Experiment gives CdS (F-43m) a formation enthalpy of -147.6 kJ/mol (powder, 298 K, oxide melt drop solution calorimetry). r2SCAN meta-GGA gives zinc-blende cadmium monosulfide (space group F-43m) a formation energy of -0.81 eV per atom.

r2SCAN meta-GGA gives dolomite-type SrSn(BO3)2 a formation energy of -2.62 eV per atom.

r2SCAN meta-GGA gives DyScPtCu (space group Pmc21) a formation energy of -0.82 eV per atom.

r²SCAN+rVV10 gives B2C18O4F12 (space group P21/c) a formation energy of -1.10 eV per atom.